Computed values

We ran rev-vdW-DF2 on a nanosheet of hexagonal BAs [P6$_{3}$/mmc, no. 194] (N = 3 layers) and found that its mean distance to the nearest neighbour is 1.956 Å, its height between the outermost atoms is 7.399 Å and its mean spacing of the layers is 3.697 Å.

We ran r2SCAN+rVV10 on monoclinic HfZr$_{7}$C$_{5}$N$_{3}$ [Cm, no. 8] (remark: doubtful: it includes the strain energy of another functional's geometry) and found that its energy of mixing from HfZr7N8 and HfZr7C8 in the C2/m structure is -56.84 meV/atom.

When a substitutional Sc impurity at the Hf site in orthorhombic HfZrO$_{4}$ [Cmmm, no. 65] (1-in-4 replacement) is calculated with GGA-PBE, the lattice constant a is 6.923 Å, the lattice constant b is 6.919 Å, the lattice constant c is 3.253 Å, the mean distance from the doped site to its 6 nearest neighbours is 2.134 Å and the change in volume per atom is 0.231 %.

When a neutral native Fe interstitial in tetragonal Ba$_{2}$FeNbO$_{6}$ [P4/mmm, no. 123] (supercell of 30 atoms) is calculated with GGA-PBEsol (remark: not the ground state), the largest shift of a host atom is 0.498 Å.

We ran GGA-PBE on a neutral As vacancy (site 2 of 3) in Ga5AlP3As3 [Pm] (24-atom cell, from the pure elements) and found that its defect formation energy is 3.12 eV.

When a nanosheet of tetragonal PbSnO$_{2}$ [P4mm, no. 99] (N = 2 layers) is calculated with rev-vdW-DF2 (remark: doubtful), the ionization energy is 3.25 eV.

We ran GGA-PBE on wurtzite GaN and found that its theoretical widest gap near the Fermi level is 2.056 eV and its theoretical gap between filled and empty levels is 2.056 eV. In the lab, GaN (P63mc) shows a band gap of 3.4 eV (wurtzite, optical).

We ran GGA-PBEsol on a (001)-oriented film of Sr$_{2}$VO$_{4}$ (thickness ~13 Å, Ca replacing the outermost Sr atoms) and found that its mean distance to the nearest neighbour is 2.076 Å, its height between the outermost atoms is 10.18 Å and its distance from a replaced site to the nearest atom of the rest of the film is 2.476 Å.

When the (001) orthorhombic PbF$_{2}$ surface (slab thickness = 3.8 Å) is calculated with GGA-PBEsol, the surface energy is 0.19 J/m2.

We ran GGA-PBE on monoclinic SiGe [C2/c, no. 15] and found that its theoretical widest gap near the Fermi level is 0.546 eV and its theoretical gap between filled and empty levels is 0.546 eV. Experimentally, Si0.5Ge0.5 (alloy, amorphous) has an optical gap of 1.43 eV (film, hydrogenated a-Si,Ge:H, about 50 at.% Ge, magnetron sputtered, Tauc plot).

We ran optB86b-vdW on the (010) Ga-I surface (slab thickness = 15.5 Å) (remark: doubtful) and found that its density of states within about 0.2 eV of the Fermi level is 0.510 states/eV per atom.

We ran DFT-LDA on monoclinic Ge$_{2}$Sb$_{2}$S$_{5}$ [Cm, no. 8] and found that its volume is 21.9 Å³/atom.

When a nanosheet of rhombohedral BiSbSeTe$_{2}$ [R3m, no. 160] (1 monolayer) is calculated with PBE+D3 (remark: doubtful), the electron affinity is 4.33 eV.

We ran LAK on neutral Ag on the Na site in tetragonal NaAgSe [P4/nmm, no. 129] (24-atom supercell, elemental reference states) (remark: doubtful: it includes the strain energy of another functional's geometry) and found that its defect formation energy is 1.52 eV.

When the (110) diamond-cubic Ge surface [Fd-3m, no. 227] (4.0-Å-thick slab passivated with hydrogen) is calculated with rSCAN (remark: doubtful: it includes the strain energy of another functional's geometry), the surface energy relative to the bulk and H2 molecules is 0.314 J/m².

When the (11-20) surface of PtCoO2 [R-3m] (7.1 Å film) is calculated with WC, the density of states within about 0.2 eV of the Fermi level is 0.576 states/eV per atom.